Gd(NO3)(OH)2 (P21): theory against experiment

Volume
- experiment: 10.11 Å³/atom (296 K, diffraction)
- calculated, vdW-DF-cx: 9.98 Å³/atom
- calculated, r2SCAN+D4: 9.9 Å³/atom
- calculated, PBE: 10.66 Å³/atom
- calculated, PBEsol: 9.89 Å³/atom
- calculated, optB88-vdW: 10.08 Å³/atom
- calculated, B3LYP: 10.68 Å³/atom
- calculated, revPBE+D3: 10.22 Å³/atom
- calculated, PBE0: 10.33 Å³/atom
- calculated, HSE06: 10.35 Å³/atom
- calculated, r2SCAN: 10.06 Å³/atom
- calculated, r2SCAN+D3: 9.86 Å³/atom
- calculated, LDA: 9.24 Å³/atom
- calculated, PBE+D3: 10.14 Å³/atom
- calculated, optB86b-vdW: 9.99 Å³/atom